Simulation summary

VWRh6 (P4/mmm) by HSEsol => theoretical band gap 0.00 eV
CaHg₂Zn₂Se₅ (calcium mercury zinc selenide) (I-4m2, No. 119) by DFT-HSE06 => theoretical band gap 1.40 eV
ScAlO₃ (scandium aluminum oxide) (P2₁/m, No. 11), (100) in-plane biaxial strain of +3% by DFT-r2SCAN => theoretical band gap 5.32 eV
WC-type NbN (P-6m2, No. 187), shear strain of +1.2% between the [11-20] and [0001] directions by DFT-HSE06 => theoretical band gap 0.00 eV [experiment: unstrained NbN (δ, cubic, Fm-3m): band gap = 0 eV (a metal, no gap)]
WAlO₄ (tungsten aluminum oxide) (C2/m, No. 12), (010) in-plane biaxial strain of +0.5% by DFT-r2SCAN => theoretical band gap 1.39 eV
MgCdS₂ (magnesium cadmium sulfide) (P3m1, No. 156), [1-100] axis strained by -3%, remaining dimensions unchanged by RS-DDH => theoretical band gap 3.37 eV
SnPS₃ (R-3, No. 148), uniaxial strain ∥ [11-20]: -3% by DFT-HSE06 (remark: doubtful: the cells may differ in a second way, such as a distortion that only some of them made, so their differences needn't come from the stated change) => theoretical band gap 1.91 eV
Pb₃CdS₂Se₂ (R3m, No. 160) by DFT-HSE06 => theoretical band gap 0.93 eV
Hg3ZnS3Te (R3m) by DFT-HSE06 => theoretical band gap 0.69 eV
hexagonal CdS by DFT-r2SCAN => theoretical band gap 1.62 eV [experiment: band gap = 2.42 eV (hexagonal)]
Li₂IrGa intermetallic (F-43m, No. 216) by DFT (LDA) => theoretical band gap 0.00 eV
Mg₃Pt₃Ge (magnesium platinum germanide) (R-3m, No. 166), in the unit cell of Mg₃Rh₃Ge by DFT-HSE06 => theoretical band gap 0.00 eV
lonsdaleite (C) (P6₃/mmc, No. 194) by DFT-HSE06 => theoretical band gap 4.56 eV [experiment: C (phase not stated): band gap = 5.5 eV (indirect)]
Al5N2As3 (Imm2), on the lattice of Ga5N2As3 by DFT-r2SCAN => theoretical band gap 0.00 eV
In2PSb (I-42d) by MN15 => theoretical band gap 1.53 eV
Mg₃ZnO₄ (magnesium zinc oxide) (Cmmm, No. 65), (001) in-plane biaxial strain of +1% by evGW@r²SCAN => theoretical band gap 6.74 eV
RhTeS₂ (C2/m, No. 12) by N12 => theoretical band gap 0.00 eV
AgGaTe₂ (silver gallium telluride) (I-42d, No. 122), (110) in-plane biaxial strain of +3%, no out-of-plane cell relaxation by DFT-HSE06 => theoretical band gap 1.02 eV [experiment: unstrained AgGaTe2 (I-42d): band gap = 1.32 eV]
AlIn₃P₃Sb (Pm, No. 6), uniaxial strain ∥ [100]: -2.4% by PBE0 => theoretical band gap 1.64 eV
Li₂Ga₂SeTe₃ (C2, No. 5) by vdW-DF-cx => theoretical band gap 1.63 eV
CsCdBi (P4/nmm), +3.6% shear strain between [100] and [001] by DFT-HSE06 => theoretical band gap 0.00 eV
orthorhombic perovskite KNbO₃, (001) in-plane biaxial strain of +2.4% by DD-RSH-CAM => theoretical band gap 4.39 eV
Cd₄Zn₃S₅Te₂ (R3m, No. 160), (0001) in-plane biaxial strain of +1% by r²SCAN+rVV10 (remark: doubtful: the gap is so narrow that the bands may be crossed or inverted) => theoretical band gap 0.09 eV
Pb2Zn3S3Se2 (R3m) by HISS+SOC => theoretical band gap 1.39 eV